DFT results

With phonons alone in PBEsol, with the spins held in order, at 300 K, we obtain for Fe3Sn4 (C2/m) an electron MFP for e-ph scattering ℓ<sub>e</sub>-ph(300 K) of 3.3 nm and an electron-phonon resistivity ρ<sub>e</sub>-ph at T = 300 K of 68.56 uOhm cm. With phonons alone in PBEsol, with the spins held in order, at 300 K, we obtain for tetragonal FePd<sub>8</sub> (I4/mmm) an electron MFP for e-ph scattering ℓ<sub>e</sub>-ph(300 K) of 26.3 nm and an electron-phonon resistivity ρ<sub>e</sub>-ph at T = 300 K of 6.04 uOhm cm. With phonons alone in PBEsol, with the spins held in order, at 300 K, we obtain for orthorhombic FeCo<sub>2</sub>B (Pnma) an electron MFP for e-ph scattering ℓ<sub>e</sub>-ph(300 K) of 7.5 nm and an electron-phonon resistivity ρ<sub>e</sub>-ph at T = 300 K of 29.67 uOhm cm. With phonons alone in PBEsol, with the spins held in order, at 300 K, we obtain for tetragonal Fe<sub>2</sub>MnAl (I4/mmm) (remark: relaxed again into space group I4/mmm) an electron MFP for e-ph scattering ℓ<sub>e</sub>-ph(300 K) of 1.0 nm and an electron-phonon resistivity ρ<sub>e</sub>-ph at T = 300 K of 193.00 uOhm cm. Calculations on L21 Co<sub>2</sub>HfSn with phonons alone in PBEsol, with the spins held in order, at 300 K yield an electron MFP for e-ph scattering ℓ<sub>e</sub>-ph(300 K) of 10.3 nm and an electron-phonon resistivity ρ<sub>e</sub>-ph at T = 300 K of 27.31 uOhm cm. Calculations on TiFe14Al (Cmmm) with phonons alone in PBEsol, with the spins held in order, at 300 K yield an electron MFP for e-ph scattering ℓ<sub>e</sub>-ph(300 K) of 4.9 nm and an electron-phonon resistivity ρ<sub>e</sub>-ph at T = 300 K of 33.08 uOhm cm. Calculations on monoclinic Ni<sub>2</sub>Pd<sub>3</sub> (C2/c) with phonons alone in PBEsol, with the spins held in order, at 300 K yield an electron MFP for e-ph scattering ℓ<sub>e</sub>-ph(300 K) of 60.5 nm and an electron-phonon resistivity ρ<sub>e</sub>-ph at T = 300 K of 3.38 uOhm cm. With phonons alone in PBEsol, with the spins held in order, at 300 K, we obtain for cubic Co<sub>2</sub>MnGe (Fm-3m) an electron MFP for e-ph scattering ℓ<sub>e</sub>-ph(300 K) of 12.7 nm and an electron-phonon resistivity ρ<sub>e</sub>-ph at T = 300 K of 11.04 uOhm cm. Experimentally, it has a resistivity of 48 μΩ cm (L21 Heusler, 295 K, four-point contact). With phonons alone in PBEsol, with the spins held in order, at 300 K, we obtain for monoclinic Co<sub>3</sub>Pt<sub>7</sub> (C2/m) an electron MFP for e-ph scattering ℓ<sub>e</sub>-ph(300 K) of 12.0 nm and an electron-phonon resistivity ρ<sub>e</sub>-ph at T = 300 K of 12.14 uOhm cm. Calculations on orthorhombic MnFe<sub>14</sub>Al (Cmmm) with phonons alone in PBEsol, with the spins held in order, at 300 K (remark: relaxed again to a volume 8% smaller than its try's) yield an electron MFP for e-ph scattering ℓ<sub>e</sub>-ph(300 K) of 4.0 nm and an electron-phonon resistivity ρ<sub>e</sub>-ph at T = 300 K of 33.95 uOhm cm. With phonons alone in PBEsol, with the spins held in order, at 300 K, we obtain for half-Heusler MnNiSb (F-43m) an electron MFP for e-ph scattering ℓ<sub>e</sub>-ph(300 K) of 17.0 nm and an electron-phonon resistivity ρ<sub>e</sub>-ph at T = 300 K of 9.19 uOhm cm. As measured, it has a resistivity of 60 μΩ cm (C1_b half-Heusler, approximate). Calculations on cubic MnCo<sub>7</sub> (Fm-3m) with phonons alone in PBEsol, with the spins held in order, at 300 K yield an electron MFP for e-ph scattering ℓ<sub>e</sub>-ph(300 K) of 3.9 nm and an electron-phonon resistivity ρ<sub>e</sub>-ph at T = 300 K of 22.88 uOhm cm. Calculations on orthorhombic Fe<sub>3</sub>Pd<sub>5</sub> (Cmmm) with phonons alone in PBEsol, with the spins held in order, at 300 K yield an electron MFP for e-ph scattering ℓ<sub>e</sub>-ph(300 K) of 68.2 nm and an electron-phonon resistivity ρ<sub>e</sub>-ph at T = 300 K of 2.73 uOhm cm. With phonons alone in PBEsol, with the spins held in order, at 300 K, we obtain for Fe<sub>2</sub>AlB<sub>2</sub> MAB phase an electron MFP for e-ph scattering ℓ<sub>e</sub>-ph(300 K) of 5.8 nm and an electron-phonon resistivity ρ<sub>e</sub>-ph at T = 300 K of 31.77 uOhm cm. When Fe2AlB2 (Cmmm) is measured, the resistivity is 230 μΩ cm (polycrystal, 295 K). With phonons alone in PBEsol, with the spins held in order, at 300 K, we obtain for Hf3FeCo8 (R3m) an electron MFP for e-ph scattering ℓ<sub>e</sub>-ph(300 K) of 3.5 nm and an electron-phonon resistivity ρ<sub>e</sub>-ph at T = 300 K of 72.29 uOhm cm. With phonons alone in PBEsol, with the spins held in order, at 300 K, we obtain for tetragonal CaCo<sub>2</sub>As<sub>2</sub> (I4/mmm) an electron MFP for e-ph scattering ℓ<sub>e</sub>-ph(300 K) of 6.45 nm and an electron-phonon resistivity ρ<sub>e</sub>-ph at T = 300 K of 24.42 uOhm cm.